Simulation summary

GaAl2N3 [Pm], +1% uniaxial strain along [010]; HSE06@PBE; theoretical smallest direct gap 4.292 eV; vs experimental value: GaAl2N3 (alloy, P63mc): band gap 4.87 eV (film, optical transmittance and reflectance)
molybdenum mononitride [No. 194], (0001) biaxial strain, ε_∥ = +1.6%, ε_⊥ = 0; SevenNet-l3i5 (machine-learned potential); energy relative to the unstrained cell 12.44 meV/atom; mean in-plane stress, positive in tension 11.72 GPa
tetragonal bismuth chloride oxide [No. 129], +2% strain along [001], no Poisson relaxation; PBE+D3(BJ) (remark: without LO-TO splitting); top optical phonon 466 cm-1
PbTiO4 [Cmmm], +2.4% biaxial strain in the (001) plane; GGA-PBEsol; mean electron mass 0.27 m_e
SbO2 [P42/mnm], on the lattice of BiO2; r2SCAN meta-GGA; theoretical band gap 0.00 eV; vs experimental value: unstrained SbO2 (phase not stated): optical gap 2.95 eV (UV spectroscopy)
KScAg4O4 [No. 119]; r2SCAN meta-GGA; hole mass (harmonic mean over directions) 1.882 m_e
vanadium dihydride [No. 225], in the unit cell of TiH2; GGA-PBEsol; net moment 0.00 μB/atom
HfTi3O8 [No. 12], -1% (100) biaxial strain; GGA-PBEsol; lattice constant a 9.389 Å; lattice constant b 5.968 Å; lattice constant c 4.607 Å; density 5.790 g/cm³; mean distance to the nearest neighbour 1.950 Å; shortest distance from Ti to its first shell of neighbours 1.930 Å
MgSnS3 [R3m], on the lattice of MnSnS3; r2SCAN+rVV10; density of states within about 0.2 eV of the Fermi level 0.346 states/eV per atom
tungsten disulfide, 2D sheet, biaxially strained in plane by +0.8%; GFN1-xTB (tight binding) (remark: without LO-TO splitting); top optical phonon 445 cm-1
YTaO4 [P21], -1% biaxial strain in the (001) plane; GGA-PBEsol; longest distance from Ta to its first shell of neighbours 2.126 Å; strain normal to the (001) plane 0.965 %
RuCo2Cu [Imm2], -1.5% uniaxial strain along [010]; GGA-PBEsol; lattice constant a 2.556 Å; lattice constant b 8.018 Å; lattice constant c 4.426 Å; density 10.34 g/cm³; mean distance to the nearest neighbour 2.484 Å; shortest distance from Co to its first shell of neighbours 2.483 Å
MgSnTe2 [No. 123]; MACE-MPA-0 (machine-learned potential); shear modulus (Hill average) 20.65 GPa; Young's modulus (Hill average) 52.30 GPa; elastic constant C11 63.48 GPa; elastic constant C12 30.81 GPa; elastic constant C13 18.28 GPa; elastic constant C33 74.29 GPa
K3Au3Sb2 [No. 166], under uniaxial strain of -1.5% in the [0001] direction; PET-OMat-S (machine-learned potential) (remark: without LO-TO splitting); top optical phonon 182 cm-1
ilmenite-type magnesium metagermanate [No. 148]; HSE06@PBE; theoretical smallest direct gap 5.450 eV; vs experimental value: MgGeO3 (Pbca): optical gap 5.68 eV (polycrystal, 295 K, diffuse reflectance)
V2Al [No. 136], -1.2% (001) biaxial strain; PET-OMat-S (machine-learned potential); energy relative to the unstrained cell 3.111 meV/atom; mean in-plane stress, positive in tension -2.960 GPa
BaCuF4 [No. 36], +1.5% (001) biaxial strain; MACE-MPA-0+D3(BJ) (machine-learned potential); volume 15.2 Å³/atom; vs experimental value: unstrained BaCuF4 (Cmc21): volume 14.46 Å³/atom (diffraction)
R-Nb2O5 [C2/m], +1.5% uniaxial strain along [010]; GGA-PBEsol; lattice constant a 12.77 Å; lattice constant b 3.880 Å; lattice constant c 3.954 Å; density 4.507 g/cm³; mean distance to the nearest neighbour 1.865 Å; shortest distance from Nb to its first shell of neighbours 1.786 Å; vs experimental value: unstrained Nb2O5 (phase not stated): density 4.47 g/cm³ (given as specific gravity)
BTO [No. 87], -1% (001) biaxial strain; r2SCAN meta-GGA; strain normal to the (001) plane 0.714 %
MgO [Fm-3m]; rVV10; bulk modulus 152 GPa; vs experimental value: bulk modulus 162.8 GPa (periclase, 298 K, adiabatic, Voigt-Reuss-Hill average)
ZrMoN2 [No. 166]; PET-OMat-S (machine-learned potential); lowest optical phonon at the zone centre (negative if imaginary) 95.97 cm⁻¹
hexagonal potassium antimonide, at a pressure of 1.5 GPa; vdW-DF-cx; theoretical band gap 0.64 eV; vs experimental value: K3Sb (α, P63/mmc) at ambient pressure: band gap 1.1 eV
Sn6C5Ge [No. 156]; optB88-vdW; energy of formation 0.88 eV/atom
PbSiSb2 [R3m], at 4 GPa; SCAN; theoretical band gap 0.00 eV